First-principles data

Within r2SCAN meta-GGA, Cu4Ni2Sn3Sb3 (space group R32) (remark: without LO-TO splitting) is found to have a highest zone-center phonon of 241 cm-1.
Within optPBE-vdW, Sn₃Hf₂S₁₀ (space group P3̄m1) ([112̄0], [0001] shear strain component = +5.4%) is found to have an energy relative to the unstrained cell of 1.523 meV/atom and a shear stress of 0.372 GPa.
Within r2SCAN meta-GGA, Mg2ZnO3 (space group Immm) (at 2 GPa) is found to have a mean lattice thermal conductivity at 300 K of 21.24 W/(m K) and a mean lattice thermal conductivity at 300 K with a single isotope of each element of 21.86 W/(m K).
Experiment gives NbCuO3 (C2/m) a volume of 13.54 Å³/atom (diffraction). Within DFT (PBEsol), NbCuO₃ (space group C2/m) is found to have a volume of 13.8 Å³/atom.
MnHgCl2 (space group C2/m) was studied in DFT (PBEsol), where its formation energy equals -0.73 eV/atom.
ordered Ga₂Se₀.₅Te₂.₅ (space group R3̄m) was studied in r²SCAN+SOC, where its density of states within about 0.2 eV of the Fermi level equals 0.374 states/eV per atom.
NiPtCo₂ (space group I4/mmm) ((100) in-plane biaxial strain of -2%) was studied in PET-OMat-S (machine-learned potential), where its lowest optical phonon at the zone centre (negative if imaginary) equals 162.0 cm⁻¹.
Mg₅Sr (space group P6/mmm) was studied in r2SCAN meta-GGA, where its density of states within about 0.2 eV of the Fermi level equals 0.540 states/eV per atom.